Within SCAN+rVV10, BaSrNiF6 in P3m1 is found to have a formation energy of -3.63 eV/atom.
Within HSE06, a substitutional Fe impurity at the Pt site in PtAuCuIn in I$\bar{4}$m2 (1 of 8 replaced) is found to have a substitution energy of 1.56 eV.
Within PBEsol+D3(BJ), a substitutional Zn impurity at the Cu site in CuH$_{6}$N$_{2}$Br in C2/c (1 of 4 replaced) (remark: doubtful: it includes the strain energy of another functional's geometry) is found to have a substitution energy of 1.16 eV.
HfMn$_{6}$Sn$_{6}$ in P6/mmm was studied in r2SCAN (remark: doubtful), where its volume equals 18.8 Å³/atom.
Ga$_{8}$P$_{2}$As$_{4}$BiSb in I$\bar{4}$2m was studied in optB88-vdW (remark: doubtful: it includes the strain energy of another functional's geometry), where its energy of mixing from Ga4PAs2Sb and Ga4PAs2Bi in the P-4m2 structure equals 1.241 meV/atom.
Within PBEsol, the (010) Ti$_{2}$Al surface in Pnma (slab thickness = 9.0 Å) is found to have a work function of 4.44 eV.
Within HSE06, a neutral vacancy on the P sublattice in RbMnP in P4/nmm (24-atom supercell, elemental reference states) (remark: doubtful: it includes the strain energy of another functional's geometry) is found to have a formation energy of 1.81 eV.
Within r²SCAN-L, a substitutional Ta impurity at the Sc site in Sc$_{2}$C (discandium carbide) in P$\bar{3}$m1 (1 of 18 replaced) is found to have a density of states within about 0.4 eV of the Fermi level of 0.819 states/eV per atom.
PuRh$_{3}$ in Pm$\bar{3}$m was studied in PBEsol, where its volume equals 15.2 Å³/atom. When it is measured, the volume is 16.11 Å³/atom (diffraction).
Within r2SCAN, a substitutional Zn impurity at the Pb site in alpha-plumbic oxide in Pbcn (1 of 8 replaced) is found to have a computed gap between filled and empty levels of 0.000 eV.
Within PBEsol, the (001) NbRh surface in P2/m (slab thickness = 18.0 Å) is found to have a mean distance to the nearest neighbour of 2.689 Å, a distance between the film's outermost nuclei of 15.66 Å and a shortest distance between two atoms of 2.632 Å.
Within rev-vdW-DF2, PbSe (lead monoselenide) in C2/m is found to have a computed band gap of 0.00 eV. When PbSe (rocksalt, Fm-3m) is measured, the band gap is 0.26 eV (direct).